First-principles data

beryllium oxide (#136), -1.2% (001) biaxial strain by Tersoff (force field) => mean atomic volume 7.8 Å3/atom; vs lab value: unstrained BeO (P42/mnm): volume 6.97 Å³/atom (diffraction)
LiNbO3-type ZnTiO3 (R3c), -3% uniaxial strain along [0001] by r²SCAN+D3(BJ)-ATM => mean atomic volume 10.0 Å3/atom
ZrMoGe4 (Cmmm), on the lattice of WMoGe4 by r2SCAN => room-temperature resistivity 15.9 uOhm cm
PbGe2 (Cm) by HSE06 => DOS within ~0.4 eV of EF 0.073 states/eV per atom